Calculated properties

When B6P2AsSb3 (P3m1) (-0.8% biaxial strain in the (10-10) plane) is calculated with HISS, the theoretical band gap is 0.8 eV.

We ran WC on RbCaH2F (P4/mmm) (+1.6% uniaxial strain along [100]) and found that its theoretical band gap is 2.9 eV.

We ran GGA-PBEsol on rutile SnO2 (P4_2/mnm) (uniaxial strain ∥ [100]: -1.2%) and found that its theoretical band gap is 1.0 eV. As measured, unstrained SnO2 (tetragonal, P42/mnm) has a band gap of 3.6 eV.

We ran PBE0 on BaSeI (Immm) and found that its theoretical band gap is 3.8 eV.

We ran HSE on scheelite-type LuVO4 (+4.5% shear deformation between [100] and [001]) and found that its theoretical band gap is 4.2 eV. In experiments on unstrained LuVO4 (I41/amd), the band gap is 3.76 eV (optical absorption).

We ran HSE12s on LaCuP (I4_1md) and found that its theoretical band gap is 0.0 eV.

We ran HISS+SOC on ordered Mg0.25Zn0.75Se (P-43m) (lattice parameters set to MgZn3S4 values) and found that its theoretical band gap is 3.7 eV.

When AlB2-type MgB2 (P6/mmm) (+1.5% shear deformation between [1-100] and [11-20]) is calculated with r2SCAN+rVV10, the theoretical band gap is 0.0 eV. Experiment gives unstrained MgB2 (P6/mmm) a band gap of 0 eV (a metal, no gap).

When GaB2N2P (I-4m2) is calculated with M08-HX, the theoretical band gap is 4.5 eV.

When NbV2C2 (R-3m) is calculated with HSE, the theoretical band gap is 0.0 eV.

We ran BEEF-vdW on ordered Ta0.5Nb1.5Ni (Amm2) ((100) biaxial strain, ε = -2.4%) and found that its theoretical band gap is 0.0 eV.

We ran LDA on CoNiAg4 (P4/mmm) and found that its theoretical band gap is 0.0 eV.

We ran GGA-PBEsol on Ba2CdIn (Immm) and found that its theoretical band gap is 0.0 eV.

We ran r2SCAN+D3(BJ) on VSTe (P3m1) (lattice parameters set to SnSTe values) and found that its theoretical band gap is 0.0 eV.

When Pd3FeZn2 (P4/mmm) (lattice parameters set to Pd3FeCu2 values) is calculated with HSE, the theoretical band gap is 0.0 eV.

When InP (+1.2% shear deformation between [110] and [001]) is calculated with LDA (VWN), the theoretical band gap is 0.3 eV. In experiments on unstrained InP (F-43m), the band gap is 1.34 eV (298 K).